Volume: theory against experiment

UNiSn (F-43m). Calculations give 21.84 Å³/atom with GGA-PBE and 21.9 Å³/atom with r²SCAN. Measurements give 21.92 Å³/atom (diffraction) and 21.69 Å³/atom (diffraction).

Cd(H2PO3)2·H2O (P-1). Calculations give 10.11 Å³/atom with r2SCAN+rVV10. Experiment gives 10.47 Å³/atom (diffraction).

Ta3Sn (Pm-3n). Calculations give 18.36 Å³/atom with r2SCAN+rVV10, 18.54 Å³/atom with r²SCAN, 18.18 Å³/atom with AM05, 18.89 Å³/atom with SevenNet-l3i5 (machine-learned potential), 18.83 Å³/atom with GGA-PBE, 17.86 Å³/atom with LDA, 18.71 Å³/atom with r2SCAN-L and 18.42 Å³/atom with vdW-DF3-opt2. Experiment gives 18.36 Å³/atom (diffraction).

hardystonite (Ca2ZnSi2O7). Calculations give 12.54 Å³/atom with r2SCAN+rVV10, 13.13 Å³/atom with GGA-PBE, 12.61 Å³/atom with GGA-PBEsol, 12.12 Å³/atom with LDA, 12.8 Å³/atom with PBE0, 12.68 Å³/atom with r²SCAN, 13.1 Å³/atom with B3LYP and 12.82 Å³/atom with HSE06. Measurements give 12.80 Å³/atom (diffraction).

Li2In2SiSe6 (Cc). Calculations give 23.77 Å³/atom with LDA, 25.67 Å³/atom with SCAN, 24.86 Å³/atom with GGA-PBEsol, 28.13 Å³/atom with vdW-DF2, 25.84 Å³/atom with r²SCAN, 25.95 Å³/atom with HSE06, 26.05 Å³/atom with rVV10 and 26.53 Å³/atom with GGA-PBE. In the lab it is 25.07 Å³/atom (296 K, diffraction).

Aurivillius-phase SrBi2Ta2O9 (Cmc21). Calculations give 13.58 Å³/atom with r2SCAN+rVV10, 13.96 Å³/atom with HSE06 and 13.85 Å³/atom with r²SCAN. Experiment gives 14.20 Å³/atom (diffraction), 13.65 Å³/atom (diffraction), 13.63 Å³/atom (diffraction) and 13.64 Å³/atom (diffraction).

AuCu3-type LuGa3. Calculations give 18.04 Å³/atom with r2SCANh, 17.75 Å³/atom with SCAN, 17.83 Å³/atom with PET-OMAD-S (machine-learned potential), 18.77 Å³/atom with GGA-PBE, 18.04 Å³/atom with r²SCAN, 17.06 Å³/atom with LDA, 18.53 Å³/atom with HSE06 and 17.75 Å³/atom with GGA-PBEsol. In the lab it is 18.11 Å³/atom (diffraction).

K2Mn3V2O8(OH)2 (C2/m). Calculations give 12.71 Å³/atom with r2SCAN+U. In the lab it is 12.83 Å³/atom (293 K, diffraction).

Li3Pr2(BO3)3 (P21/c). Calculations give 10.49 Å³/atom with r²SCAN. In the lab it is 10.34 Å³/atom (diffraction).

Er4Ni13C4 (Cmmm). Calculations give 12.73 Å³/atom with GGA-PBE and 12.45 Å³/atom with r²SCAN. Measurements give 12.86 Å³/atom (diffraction).

C10H14Cl2MnN2O2 (P-1). Calculations give 9.96 Å³/atom with r2SCAN+rVV10. In the lab it is 10.40 Å³/atom (150 K, diffraction).

thorianite (ThO2). Calculations give 14.76 Å³/atom with GGA-PBE, 14.5 Å³/atom with PBE0, 14.65 Å³/atom with r²SCAN, 14.03 Å³/atom with LDA, 14.49 Å³/atom with HSE06, 15.06 Å³/atom with LAK, 15.03 Å³/atom with RPBE and 14.33 Å³/atom with GGA-PBEsol. Measurements give 14.63 Å³/atom (diffraction) and 14.57 Å³/atom (diffraction).

portlandite (Ca(OH)2). Calculations give 9.79 Å³/atom with LDA, 12.87 Å³/atom with revPBE, 11.16 Å³/atom with PBE0, 10.87 Å³/atom with AM05, 10.46 Å³/atom with GGA-PBEsol, 11.19 Å³/atom with HSE06, 10.76 Å³/atom with r²SCAN and 10.64 Å³/atom with PBE+D3. In the lab it is 11.04 Å³/atom (diffraction).

TbAsO4 (I41/amd). Calculations give 13.66 Å³/atom with GGA-PBE, 13.22 Å³/atom with r²SCAN and 13.1 Å³/atom with r2SCAN+rVV10. In the lab it is 13.33 Å³/atom (diffraction) and 13.24 Å³/atom (diffraction).

TmMn6Ge6 (P6/mmm). Calculations give 14.46 Å³/atom with GGA-PBE and 14.41 Å³/atom with r²SCAN. Experiment gives 14.72 Å³/atom (diffraction) and 14.71 Å³/atom (diffraction).

InSb2Se4Br (C2/m). Calculations give 26.92 Å³/atom with GGA-PBEsol, 29.64 Å³/atom with GGA-PBE, 28.36 Å³/atom with optB88-vdW, 31.96 Å³/atom with vdW-DF2, 28.79 Å³/atom with r²SCAN, 25.92 Å³/atom with LDA, 29.04 Å³/atom with PBE0 and 28.48 Å³/atom with HSE06. In the lab it is 27.35 Å³/atom (293 K, diffraction).